First-principles data

With HSE, we obtain for orthorhombic CsLi₂Sb (space group Pmmn) a calculated min. direct gap of 1.45 eV and a calculated band gap with SOC of 1.39 eV. Calculations on monoclinic Ga₂Si₂O₇ (space group C2/m) with r²SCAN yield a formation energy of -2.5 eV/atom. Calculations on hexagonal LaNi₄Ga (space group P-6m2) with r²SCAN yield an average volume per atom of 15 Å^3/atom. In experiments on Li2TeS3 (P21/c), the band gap is 1.95 eV (powder, diffuse reflectance). Calculations on monoclinic Li₂TeS₃ (space group P2₁/c) with HSE yield a calculated min. direct gap of 1.66 eV. With derived from the RPA on formation and cohesion (on r2SCAN's orbitals), we obtain for monoclinic NaIrF₅ (space group C2/c) a random-phase approximation (RPA) formation energy E_f normalized per F atom of -2.64 eV. Calculations on Dy2Sn2O7 (space group Fd-3m) with HSE yield an average volume per atom of 13 Å^3/atom. Calculations on hexagonal CaNi₅ (space group P6/mmm) with GGA-PBEsol (remark: the magnetic order is undecided) yield a net spin moment of 0.3 μB per atom. Calculations on tau-Co₂₀Al₃B₆ with r2SCAN+DMFT at 600 K with a fixed double counting yield a spectral weight on magnetic ions normalised to the total at the poorer edge of the DMFT energy gap, assigned 0 if there is no gap or a broad band sets it of 0.00 % and an average long-lived magnetic moment of the Co atoms from DMFT of 0.35 μ_B. With r²SCAN, we obtain for monoclinic NiP₄ (space group P2₁/c) a formation energy of -0.2 eV/atom. With r²SCAN, we obtain for B2 MnNi a modulus of rigidity of 70 GPa and a Young's modulus (Y) of 181 GPa. With r²SCAN, we obtain for tetragonal FeCo₃Al₂ (space group P4/mmm) a maximum on-site magnetic moment of 3.03 μ_B, a μ_0M of 0.89 T, an absolute value of the spin polarization at E_F of 40 % and a magnetic energy difference ΔE = E_other − E_FM (lowest-energy other order) of 21 meV per magnetic atom. Calculations on RbB6 (space group Pm-3m) with r²SCAN yield a modulus of rigidity of 119 GPa and a Young's modulus (Y) of 277 GPa.